First-principles data

| Formula | Symmetry | Functional | Result | experimental value |
|---|---|---|---|---|
| Rb2CaH4 | I4/mmm | DD-r²SCANH with spin-orbit coupling | offset of the lowest direct gap above the band gap computed with DD-r²SCANH 0.00 eV | - |
| BaIr | #194 | r²SCAN+rVV10 | enthalpy of formation -0.3 eV atom⁻¹ | - |
| Li11Cd7Sn2As8 | P-4m2 | r²SCAN+rVV10 | ρ 4.98 g cm⁻³; E_hull (compound itself excluded from the hull) 40 meV per atom; E_coh per atom 2.62 eV atom⁻¹; density of states at the Fermi level 0.18 per eV per atom | - |
| CuGa2PSe2 | #119 | HSE06 | enthalpy of formation -0.6 eV atom⁻¹ | - |
| manganese(II) fluoride | #137 | r²SCAN+U | volume per atom 12 Å³ per atom | MnF2 (P42/mnm): volume 13.11 Å³/atom (diffraction) |
| K2HfAs2O6 | #166 | G0W0@r²SCAN | calculated difference between the direct and fundamental G0W0 band gaps without excitonic effects 0.42 eV | - |
| Y2NH2 | #164 | optB86b-vdW | volume per atom 13 Å³ per atom | - |
| potassium scandium molybdate | #164 | DD-r²SCANH with spin-orbit coupling | calculated bandgap 6.9 eV | - |
| YInGe2O7 | #5 | HSE06 | calculated bandgap 4.8 eV | - |
| β-BaCu4S3 | - | HSE06 | calculated bandgap 0.9 eV | - |
| BaLa2CdO5 | #140 | r2SCAN | volume per atom 16 Å³ per atom | - |
| Th2AsN2 | #164 | r²SCAN+rVV10, from the optical spectrum | intraband plasma energy ħω_p 2.31 eV | - |
| PbSnS2 | #26 | HSE06 | calculated smallest direct band-gap energy Eg,dir 0.20 eV | - |
| rock-salt ScN | Fm-3m | r2SCAN | ρ 4.30 g cm⁻³; E_hull (compound itself excluded from the hull) -280 meV per atom; E_coh per atom 6.59 eV atom⁻¹ | density 4.21 g/cm³ (B1), cohesive energy 6.7 eV per atom (rock-salt) |
| La3RuN | #62 | r2SCAN | degree of current spin polarization (negative when minority-spin dominated) 0.0 %; lowest intraband plasma frequency over all polarization directions 1.83 eV; ħω_p (largest principal component) 2.64 eV; ρ × λ 29.8 10⁻¹⁶ Ω m²; resistivity times electron mean free path along the axis where the product is smallest 23.8 10⁻¹⁶ Ω m²; resistivity × electron MFP, worst axis 46.7 10⁻¹⁶ Ω m² | - |
| GaNHF | P3m1 | HSE06 | calculated bandgap 5.1 eV | - |
| LaMg2 | #194 | r2SCAN | ω_log (r2SCAN) 8.1 meV; intrinsic London penetration depth calculated with r²SCAN 109 nm; intrinsic coherence length ξ0 from r²SCAN 51 nm; relative spread of the superconducting gap Δk across the Fermi surface in r2SCAN 23 %; electron–phonon coupling constant times mean square phonon energy in r2SCAN 113 meV² | - |
| double perovskite Ca2ZnWO6 | - | r2SCAN | m*_DOS,e 3.82 m_0; lightest principal electron mass 1.81 m_0; effective electron mass mn* in the direction of largest mass 5.48 m_0; splitting between the lowest and next conduction bands at the conduction band minimum 0.17 eV; hole density-of-states effective mass 2.97 m_0; hole effective mass in the lightest direction 1.92 m_0 | - |
| MgIn2 | I41/amd | PBE | enthalpy of formation -0.1 eV atom⁻¹ | - |
| RaLaAgCl6 | #174 | r²SCAN+rVV10 | static k value 11 | - |
| Heusler Rh2MnAl | - | r2SCAN | ρ 8.79 g cm⁻³; E_hull (compound itself excluded from the hull) -13 meV per atom; E_coh per atom 5.27 eV atom⁻¹; density of states at the Fermi level 0.47 per eV per atom | - |
| Tl3Cu2Se3 | #99 | PBEsol | ω_log 7.1 meV; twice the first moment of the Eliashberg function α²F(ω) 31 meV² | - |
| BiMg2VO6 | Cmcm | r2SCAN | volume per atom 13 Å³ per atom | - |
| Rb2AuRhF6 | Fm-3m | HSE06 | calculated smallest direct band-gap energy Eg,dir 2.90 eV | - |